{"compound": "Nb5W2", "space_group": "R-3m", "system": "on the lattice of V5W2", "method": "HISS", "theoretical band gap [eV]": 0.00}
{"compound": "C10H8N2S2", "space_group": "P21/c", "system": "external pressure of 3 GPa", "method": "HISS", "theoretical band gap [eV]": 3.65}
{"compound": "Ga2B2As3Sb", "space_group": "P3m1", "system": "+1% biaxial strain in the (10-10) plane", "method": "HSE", "theoretical band gap [eV]": 0.00}
{"compound": "SiSe2 (silicon diselenide)", "space_group": "Pa-3", "method": "DFT-LDA", "theoretical band gap [eV]": 0.00, "experimental value": "SiSe2 (phase not stated): band gap 2.4 eV"}
{"compound": "KBe2BO3F2", "space_group": "R32", "method": "HSE06@PBE", "theoretical band gap [eV]": 8.16, "experimental value": "optical gap 8.43 eV (UV absorption edge)"}
{"compound": "Ca2Ni3CuSnSi", "space_group": "P3m1", "system": "constrained to the Ca2Ni3CuSiGe lattice", "method": "GGA-PBEsol", "theoretical band gap [eV]": 0.00}
{"compound": "RuPd2NiSi4", "space_group": "Pm", "system": "+1% uniaxial deformation along [010], cell otherwise fixed", "method": "r²SCAN+rVV10", "theoretical band gap [eV]": 0.00}
{"compound": "ordered HgS0.25Se0.75", "space_group": "C2/m", "system": "constrained to the Pb4SSe3 lattice", "method": "r²SCAN", "theoretical band gap [eV]": 0.00}
{"compound": "ScBiRu2O6", "space_group": "C2/m", "method": "DFT-LDA", "theoretical band gap [eV]": 0.00}
{"compound": "SrInCuS2Se", "space_group": "Cmcm", "method": "SCAN0", "theoretical band gap [eV]": 2.09}
{"compound": "chalcopyrite silver aluminum telluride", "system": "external pressure of 4.5 GPa", "method": "HSE", "theoretical band gap [eV]": 2.42, "experimental value": "AgAlTe2 (I-42d) at ambient pressure: band gap 2.35 eV"}
{"compound": "Sr4CdS5", "space_group": "I4/m", "system": "on the lattice of Sr4PbS5", "method": "MS-PBEl", "theoretical band gap [eV]": 2.41}
{"compound": "TeS2 (tellurium disulfide)", "space_group": "P-3m1", "method": "HSE06+D3(BJ)", "theoretical band gap [eV]": 0.57}
{"compound": "In7Te", "space_group": "Fm-3m", "system": "+1.5% uniaxial strain parallel to [110]", "method": "r²SCAN+SOC", "theoretical band gap [eV]": 0.00}
{"compound": "GeSc2Se4", "system": "sheet", "method": "GW (G0W0 from r²SCAN)", "theoretical band gap [eV]": 1.34}
{"compound": "Ru2TiNiAl4", "space_group": "P4mm", "method": "r²SCAN", "theoretical band gap [eV]": 0.00}